[r²SCAN+rVV10] cubic K2Cu3SiF12 in Pn-3m: cell volume per atom = 13.0 A^3/atom
[r2SCAN meta-GGA] tetragonal Li2Zn3O4 in P-4m2: calculated density = 4.79 g/cm³, formation energy ΔE_cp relative to the most competing phases = 28 meV per atom, cohesive energy per atom = 3.84 eV atom⁻¹
[r2SCAN meta-GGA] triclinic Na8Sr3MgNi4F24 in P1: calculated density = 3.85 g/cm³, formation energy ΔE_cp relative to the most competing phases = 29 meV per atom, cohesive energy per atom = 4.48 eV atom⁻¹
[HSE06 hybrid DFT] Rb2MgCdH6 in Fm-3m: calculated E_g^dir = 1.89 eV
[DFT (PBE)] hexagonal Zr3Ta2Si3 in P63/mcm: calculated density = 8.33 g/cm³, formation energy ΔE_cp relative to the most competing phases = -6 meV per atom, cohesive energy per atom = 6.85 eV atom⁻¹, N(E_F) = 0.60 per eV per atom
[DFT (PBE)] tetragonal LuNi4P2 in P42/mnm: calculated bandgap energy = 0.00 eV [measured: band gap = 0 eV (a metal, no gap)]
[r²SCAN+U] Na2CaTiO4 in Pmn21: enthalpy of formation = -2.78 eV atom⁻¹
[r²SCAN+U+rVV10] monoclinic MnAsO4·H2O in C2/c: cell volume per atom = 10.5 A^3/atom [measured: volume = 9.94 Å³/atom (4 K, diffraction)]
[DFT (PBE)] marcasite-type MnSb2: magnetic moment per atom = 0.00 μ_B/atom
[r2SCAN meta-GGA] cubic FeMoO4 in F-43m: calculated bandgap energy = 0.00 eV
[r2SCAN meta-GGA] tetragonal BaPtC2 in P4/mmm: enthalpy of formation = -0.34 eV atom⁻¹
[an independent-particle absorption spectrum (r²SCAN+rVV10, shifted to HSE06's gap)] tetragonal NaLiBe2As2 in P4/nmm, gap: HSE06, wavelength: 589, thickness: 500: calculated energy of the absorption threshold above the fundamental gap = 0.88 eV, spread of the absorption onset energy E_onset between polarisations = 0.12 eV, optical absorption coefficient α at 589 nm = 0.19 per μm, theoretical maximum solar cell efficiency for a film 500 nm thick = 9.6 %
[r²SCAN+U] cubic Mn3GaO6 in Ia-3: cell volume per atom = 10.4 A^3/atom
[r2SCAN meta-GGA] hexagonal Ca3Mg3Sb4 in P63mc: magnetic moment per atom = 0.00 μ_B/atom
[r2SCAN meta-GGA] rhombohedral La9Rh2Te8 in R-3m: magnetic moment per atom = 0.00 μ_B/atom
[HSE06 hybrid DFT] Na2WO4 in Fd-3m: calculated E_g^dir = 6.71 eV, calculated density = 5.10 g/cm³